First-principles data

With r²SCAN, we obtain for tellurium disulfide (TeS₂) (P3̄m1) a net magnetic moment of 0.00 μB per atom.
Calculations on TaI₂Cl₂ (Immm) with r2SCAN+rVV10 yield a net magnetic moment of 0.00 μB per atom.
Calculations on Zr3Mo3GeP2 (P-62m) with r²SCAN yield a spin polarisation of the current, negative for the minority spin of 0.0 %, a lowest plasma frequency of any direction of 1.88 eV, a highest plasma frequency of any direction of 3.12 eV, a resistivity times mean free path of 22.4 10⁻¹⁶ Ω m², a resistivity times mean free path, along the best axis of 12.9 10⁻¹⁶ Ω m² and a resistivity times mean free path, along the worst axis of 35.6 10⁻¹⁶ Ω m².
With PBEsol, from the optical spectrum, we obtain for rhodium monotelluride (RhTe) (Pm3̄m) (wavelength: 633, thickness: 10) a plasma energy of the free electrons of 7.10 eV.
Calculations on cesium zinc scandium sulfide (CsZnScS₃) (Cmcm) with r2SCAN+rVV10 yield a volume of 24.6 Å³ per atom.
With r2SCAN+rVV10, we obtain for KMn2SbSe (I4mm) a hole mass in the heaviest direction of 22.5 mₑ, a holes' distance to the next band at their edge of 0.83 eV, an electrons' least distance to the next band, among the states near their edge of 0.07 eV and a holes' least distance to the next band, among the states near their edge of 0.72 eV.
Calculations on BaSiN2 (Cmce) with PBE0 yield a band gap by PBE0 of 4.84 eV. When BaSiN2 (Cmce) is measured, the optical gap is 4.1 eV (roughly, at an unstated temperature).
With PBEsol, we obtain for MgPd₂Cd₂ intermetallic (I4/mmm) a net magnetic moment of 0.00 μB per atom.
Calculations on ScRe2 (P63/mmc) with r²SCAN yield a theoretical band gap of 0.00 eV. Measurements on it find a band gap of 0 eV (MgZn2 type, a metal, no gap).
Calculations on AlScCO (P6₃mc) with r²SCAN yield a theoretical least direct gap of 2.67 eV.
With r²SCAN, we obtain for VB4 (Immm) a volume of 7.8 Å³ per atom.
With r²SCAN, we obtain for thulium palladium silicide (Tm₂PdSi₃) (P6/mmm) a formation energy of -0.93 eV per atom.
Calculations on potassium copper arsenide (KCu₄As₂) (R3̄m) with r2SCAN+rVV10 yield a volume of 17.5 Å³ per atom.
Calculations on mercury niobium oxide (Hg₂Nb₂O₇) (Ima2) with r²SCAN yield a net magnetic moment of 0.00 μB per atom.
Calculations on BiNH₂S (Immm) with optB86b-vdW yield a volume of 16.5 Å³ per atom.
Calculations on yttrium technetium ruthenium iodide (Y₂TcRuI) (P6₃mc) with r2SCAN+rVV10 yield a net magnetic moment of 0.00 μB per atom.
With r2SCAN, for the best-conducting or the mean polarisation, we obtain for thallium niobium sulfide (TlNb₃S₆) (P6̄2m) an energy of the lowest plasmon for the best-conducting or the mean polarisation of 0.96 eV.
Calculations on lithium magnesium silicide (LiMgSi) (P6̄2m) with r²SCAN yield a density of 1.88 g/cm³, a cohesive energy of 2.80 eV/atom and a states at Fermi level of 0.143 per eV per atom.
Calculations on Pd₅HgIn₄ intermetallic (R3̄m) with time-dependent LDA yield a main peak of electron energy loss by TDDFT of 19.2 eV.
Calculations on calcium indium phosphide (CaIn₄P₄) (P3̄m1) with DD-r2SCANH with spin-orbit coupling yield a theoretical band gap of 1.25 eV.
With r2SCAN+rVV10, we obtain for ThCr2Si2-type Co₂ScSi₂ a volume of 13.3 Å³ per atom.
Calculations on lithium aluminate (LiAlO₂) (I4̄2d) with r²SCAN yield a mean electron effective mass of 0.48 electron masses.
Calculations on Pd2AgBi (Fm-3m) with phonons alone in r2SCAN, at 300 K yield a mean free path of electrons at 300 K in r2SCAN of 5.7 nm.
With r²SCAN, we obtain for lithium lutetium hafnium telluride (LiLuHfTe₄) (P2/m) a net magnetic moment of 0.00 μB per atom.